Calculated properties

the learned potential PET-MAD, at its own relaxed structure and not DFT's predicts that Re$_2$NaO$_6$ (space group No. 123) has a volume, as a learned potential alone relaxes it of 12.10 Å³ per atom, a formation energy, as a learned potential alone relaxes it of -1.825 eV per atom and an energy above rivals, as a learned potential alone relaxes it of 38 meV per atom.

r²SCAN predicts that UPdO$_4$ (space group No. 14) has a theoretical band gap of 1.2 eV.

r²SCAN+rVV10 predicts that YbTe (space group F-43m) has an energy of formation of -1.4 eV/atom.

r²SCAN gives Li2HfV2O5 (space group C2/m) a largest atomic moment of 1.99 μB, a magnetisation of 0.00 T and a lead of parallel spins over the best other order of -287 meV per magnetic atom.

r²SCANh gives AlGaCdS$_4$ (space group No. 82) a theoretical band gap of 3.6 eV.

GGA-PBE predicts that pilsenite (Bi$_4$Te$_3$) (space group No. 166) has a volume of 36 Å³/atom. In the lab, Bi4Te3 (R-3m) shows a volume of 34.22 Å³/atom (diffraction).

GGA-PBEsol predicts that spinel mercury chromite has a largest atomic moment of 2.35 μB, a magnetisation of 0.00 T and a lead of parallel spins over the best other order of -11 meV per magnetic atom. In experiments on it, the ordered moment is 1.74 μB (for Cr, assuming a single magnetic phase, at a low temperature, by neutron diffraction, on a polycrystal).

r²SCAN predicts that KCuC$_2$N$_2$ (space group No. 12) has a volume of 21 Å³/atom.

GGA-PBE predicts that Ba3Hg3Bi4 (space group I-43d) has an energy of formation of -0.6 eV/atom.

r²SCAN+rVV10 predicts that RhBa$_3$Li (space group No. 194) has a rise of pressure for each kelvin at fixed volume and 300 K by r2SCAN of 0.81 MPa/K.

r²SCAN+rVV10 predicts that CoLaNS (space group No. 186) has a volume of 18 Å³/atom.

HSE predicts that LaCsSe$_2$ (space group No. 166) has a theoretical least direct gap of 3.24 eV.

r²SCAN predicts that barium thioaluminate (BaAl$_2$S$_4$) (space group No. 66) has a density of 2.94 g/cm³, an energy above competing phases of -44 meV/atom and a cohesive energy of 4.74 eV/atom.

GGA-PBE predicts that Sc2Al3Si2 (space group C2/m) has a density of 3.15 g/cm³, a cohesive energy of 4.47 eV/atom and a states at Fermi level of 0.31 per eV per atom.

a learned potential, which relaxed it where DFT didn't predicts that HgBaGeTe$_4$ (space group No. 82) has a volume, as a learned potential alone relaxes it of 35.05 Å³ per atom, a formation energy, as a learned potential alone relaxes it of -0.679 eV per atom and an energy above rivals, as a learned potential alone relaxes it of 36 meV per atom.

GGA-PBE gives AlCs$_3$ICl$_5$ (space group No. 216) an energy of formation of -1.8 eV/atom.